First-principles data

At the PBE level, rhombohedral BiInGa₂O₆ (R3̄, no. 148) (R-3 order with 0% unlike pairs) shows a relative energy E_rel (reference: R3 ordering) of -27.48 meV per atom.

According to PBE, trigonal YScInN₃ (P3m1, no. 156) (-3% biaxial strain in the (0001) plane) (remark: without LO-TO splitting) has a highest Γ-point phonon frequency of 608 1/cm.

According to PBEsol, monoclinic ordered W₀.₆Mo₀.₄ (C2/m, no. 12) (-0.8% biaxial strain in the (001) plane) has a DOS near EF (about ±0.2 eV) of 0.522 states/eV per atom, an E(ε) − E(0) of 3.735 meV per atom and an average in-plane stress (σxx + σyy)/2 (tensile > 0) of -4.673 GPa.

According to r2SCAN, monoclinic PdNi₃Ge₂Si₂ (Pm, no. 6) has a DOS near EF (about ±0.2 eV) of 0.298 states/eV per atom.

Experimentally, BaS (Fm-3m) has a density of 4.38 g/cm³ (halite type) and a = 6.37 Å (face-centered cubic). According to r2SCAN, rock-salt BaS has a calculated density of 4.248 g/cm^3, an average nearest-neighbor distance of 3.211 Å, a length of lattice vector a of 6.422 Å and an average nearest-neighbor distance at the 6-coordinate S site of 3.211 Å.

According to PBE, cubic KNbO₃ (+2% biaxial strain in the (001) plane, other dimensions held) has an E(ε) − E(0) of 13.90 meV per atom and an average in-plane stress (σxx + σyy)/2 (tensile > 0) of 8.053 GPa.

Measurements on unstrained FeF3 (R-3c) find a volume of 12.98 Å³/atom (diffraction). According to PET-OMat-S (machine-learned potential), rhombohedral FeF₃ (R3̄c, no. 167) (-1.5% biaxial strain in the (0001) plane) has a volume per atom of 13.4 Å^3/atom.

At the r2SCANh level, InGa2P3 (R3) shows a calculated band-gap energy of 1.93 eV.

At the HSE06 level, monoclinic Sc₂AlN₃ (C2/m, no. 12) (remark: doubtful: it includes the strain energy of another functional's geometry) shows a relative energy E_rel (reference: Immm ordering) of -8.731 meV per atom.

At the r2SCAN level, monoclinic PdMoSe₄ (P2/m, no. 10) (remark: doubtful: it includes the strain energy of another functional's geometry) shows a formation energy per atom of -0.30 eV/atom.

As measured, unstrained ZnS (8H, P63mc) has a band gap of 3.83 eV. At the PBE level, 8H-ZnS (+3% uniaxial strain along [0001]) shows a calculated band-gap energy of 1.87 eV.

At the rev-vdW-DF2 level, PbTiCl6 (R3) (+2% biaxial strain in the (0001) plane) shows a volume per atom of 28.3 Å^3/atom.

At the PBE level, a two-dimensional crystal of Mo₂GeO₂ shows a work function Φ of 4.69 eV.

According to r2SCAN, Co3NiCu3Zn (P-6m2) (at 4 GPa) has a DOS near EF (about ±0.2 eV) of 0.651 states/eV per atom, a spin polarization near EF of -50.41 % and a largest local magnetic moment (spin contribution) of 1.777 μ_B.

At the PBEsol level, Li2NbBiO6 (R3) (-2% biaxial strain in the (0001) plane) shows a volume per atom of 11.4 Å^3/atom.

At the PBE level, tetragonal HfSnO₄ (P4̄m2, no. 115) shows an electron band mass of 0.28 m_e.

In experiments on ZrO2 (P42/nmc), the band gap is 5.8 eV (tetragonal). According to B3PW91, ZrO2 (P42/nmc) has a calculated band-gap energy of 5.89 eV.

At the LDA level, trigonal Te (P3₁21, no. 152) (-1.2% uniaxial strain along [1-100]) shows an E(ε) − E(0) of 0.457 meV per atom and a uniaxial stress (+ tensile, − compressive) of -0.418 GPa.

At the SevenNet-0 (machine-learned potential) level, orthorhombic ordered Sn₀.₂₅Si₀.₇₅ (Pmma, no. 51) shows a volume per atom of 23.3 Å^3/atom.

According to PBEsol, tetragonal ordered GaP₀.₅Sb₀.₅ (P4̄m2, no. 115) (+2% biaxial strain in the (001) plane) has a (001) out-of-plane strain of -1.777 %.

At the MACE-MPA-0 (machine-learned potential) level, orthorhombic RbYOS (Pmm2, no. 25) shows a lowest q = 0 optical phonon frequency ν_opt (minus sign if imaginary) of 48.36 1/cm.

According to PBE+D3(BJ), tetragonal Bi₂O₂Se (I4/mmm, no. 139) (-3% uniaxial strain along [001]) has a lowest q = 0 optical phonon frequency ν_opt (minus sign if imaginary) of 45.84 1/cm.

At the PBE level, Na2SrSnO4 (P-6m2) shows a calculated band-gap energy of 0.42 eV.

At the PBEsol level, FeCo2 (C2/m) (+1.5% biaxial strain in the (001) plane) shows a DOS near EF (about ±0.2 eV) of 1.031 states/eV per atom, a spin polarization near EF of -60.88 %, a largest local magnetic moment (spin contribution) of 2.481 μ_B, an E(ε) − E(0) of 3.933 meV per atom and an average in-plane stress (σxx + σyy)/2 (tensile > 0) of 3.904 GPa.

According to PET-MAD-S 1.6 (machine-learned potential), tetragonal Ca₄PBiO (I4mm, no. 107) (+0.5% biaxial strain in the (100) plane) (remark: without LO-TO splitting) has a highest Γ-point phonon frequency of 388 1/cm.

According to PBE, WMoO6 (P4/mmm) has a length of lattice vector a of 3.827 Å, a lattice parameter c of 7.654 Å, a calculated density of 5.567 g/cm^3 and an average nearest-neighbor distance of 1.912 Å.

At the PBE level, orthorhombic Hf₃SnO₈ (Amm2, no. 38) shows a calculated band-gap energy of 3.04 eV.

According to HSE06@PBE, orthorhombic BaPbZr₂O₆ (Pmm2, no. 25) has a calculated band-gap energy of 4.93 eV.

According to PBE, MgPt2In3 (R3m) has a DOS near EF (about ±0.2 eV) of 0.444 states/eV per atom.

At the PBEsol level, GaAl2B2N5 (Cm) (+1% uniaxial strain along [001]) shows a volume per atom of 8.7 Å^3/atom.

According to PBE, MgAl3 (Cmmm) has a DOS near EF (about ±0.2 eV) of 0.393 states/eV per atom.

According to PBE, monoclinic In₂GaAlN₄ (Cm, no. 8) (+0.75% uniaxial strain along [100]) has a calculated band-gap energy of 0.71 eV.